AlAs, (110) film, about 8 Å thick, with Sb for the outermost As by rVV10 -> conduction band minimum below the vacuum level 4.30 eV
ZnGeBr6 (space group R3), sheet, 2 layers by optB86b-vdW (remark: doubtful: the reference from which the result counts may be unsound) -> conduction band minimum below the vacuum level 5.66 eV
InGaAlSb3 (space group Cm), (010) surface, 19.9 Å film by PBE+D3 -> conduction band minimum below the vacuum level 3.79 eV
(10-10)-oriented wurtzite zinc monoxide surface (space group P6_3mc, no. 186), thickness t = 14.2 Å by PBE0@PBE -> conduction band minimum below the vacuum level 4.63 eV; vs experimental value: electron affinity = 4.6 eV ((10-10) face)
CdCl2-type CoCl2 (space group R-3m), sheet, 1 layer by LAK -> conduction band minimum below the vacuum level 5.26 eV
(100)-oriented Zn2CdS3 surface (space group Cmc2_1, no. 36), thickness t = 11.9 Å by r²SCAN -> conduction band minimum below the vacuum level 3.80 eV
wurtzite GaN (space group P63mc), (10-10) surface, 5.5 Å film by PBEsol -> conduction band minimum below the vacuum level 3.89 eV; vs experimental value: electron affinity = 4.06 eV ((10-10) face, scanning tunnelling spectroscopy in vacuum)
Hf3S4Se2 (space group Cm, no. 8), ultrathin sheet, number of layers: 1 by vdW-DF-cx (remark: doubtful) -> conduction band minimum below the vacuum level 5.15 eV
InGaTe5 (space group I-4), (100) surface, 4.0 Å film by PBE -> conduction band minimum below the vacuum level 4.34 eV
(110)-oriented ZrPtGe surface (space group F-43m, no. 216), thickness t = 4.3 Å by PBEsol -> conduction band minimum below the vacuum level 3.97 eV
W3S5Se (space group Cm), sheet, 2 layers by PBE+D3(BJ) (remark: doubtful) -> conduction band minimum below the vacuum level 3.61 eV
(001)-oriented tetragonal magnesium dihydride surface, thickness t = 13.5 Å by r²SCAN+D4 -> conduction band minimum below the vacuum level 1.67 eV
(11-20)-oriented CsRbSnF6 surface (space group P3m1, no. 156), thickness t = 12.4 Å by HSE06 -> conduction band minimum below the vacuum level 2.36 eV
(010)-oriented Nb2AsP surface (space group Imm2, no. 44), thickness t = 3.4 Å by PBEsol -> conduction band minimum below the vacuum level 4.86 eV
(010)-oriented dicalcium lead tetraoxide surface (space group Pbam, no. 55), thickness t = 14.6 Å by PBE -> conduction band minimum below the vacuum level 3.10 eV
(110)-oriented beta-thorium chloride surface, thickness t = 14.9 Å by r²SCAN -> conduction band minimum below the vacuum level 4.46 eV
(110)-oriented zinc blende mercury(II) selenide surface, thickness t = 15.5 Å by PBE -> conduction band minimum below the vacuum level 5.17 eV
BiSbSTe2 (space group R3m, no. 160), ultrathin sheet, number of layers: 1 by r²SCAN+D3(BJ) (remark: doubtful) -> conduction band minimum below the vacuum level 4.85 eV
Ga3AlP2As2 (space group Cm), (010) surface, 3.9 Å film by RPBE -> conduction band minimum below the vacuum level 3.41 eV
(110)-oriented thortveitite-type indium digermanate surface, thickness t = 10.6 Å by HSE06@PBE -> conduction band minimum below the vacuum level 5.60 eV
BiSb3Se4Te2, ultrathin sheet by PBEsol -> conduction band minimum below the vacuum level 4.87 eV
gallium(III) antimonide, thin (110)-oriented layer, around 9 angstroms thick, outermost antimony swapped out for bismuth by PBEsol+D3 -> conduction band minimum below the vacuum level 3.58 eV
SnGeSe4 (space group P2/m), sheet, 1 layer by LDA -> conduction band minimum below the vacuum level 5.80 eV
alpha-GeTe (space group R3m), (11-20) surface, 6.3 Å film by LDA -> conduction band minimum below the vacuum level 4.57 eV; vs experimental value: GeTe (R3m): electron affinity = 4.2 eV (2e+20 carriers per cm³, from Al-Al2O3-GeTe junction, tunnelling)
stishovite (silicon(IV) oxide), (101) face, thickness t = 6.8 Å by PBE+D4 -> conduction band minimum below the vacuum level 2.69 eV; vs experimental value: SiO2 (amorphous): electron affinity = 0.9 eV (300 K, approximate)
LuTlPI (space group R3m, no. 160), ultrathin sheet, number of layers: 1 by PBEsol (remark: doubtful) -> conduction band minimum below the vacuum level 3.24 eV
(001)-oriented cadmium monoxide surface (space group Fm-3m, no. 225), thickness t = 4.7 Å by r²SCAN -> conduction band minimum below the vacuum level 4.57 eV
(11-20)-oriented BaHgO2 surface (space group R-3m, no. 166), thickness t = 6.3 Å by PBE -> conduction band minimum below the vacuum level 2.09 eV
(100)-oriented lithium tetrathiophosphate surface (space group I-42m, no. 121), thickness t = 8.3 Å by PBEsol -> conduction band minimum below the vacuum level 3.73 eV
2H-stannic sulfide (space group P-3m1, no. 164), ultrathin sheet, number of layers: 1 by PBE+D3 -> conduction band minimum below the vacuum level 5.57 eV; vs experimental value: SnS2 (P-3m1): electron affinity = 4.16 eV (single crystal, 300 K, slight surface contamination, possible band bending, XPS and IPES)
(11-20)-oriented HfMoN2 surface (space group P-6m2, no. 187), thickness t = 4.4 Å by PBE -> conduction band minimum below the vacuum level 3.41 eV
LiInSe2 (space group Pna21), (010) surface, 8.6 Å film by PBE -> conduction band minimum below the vacuum level 4.16 eV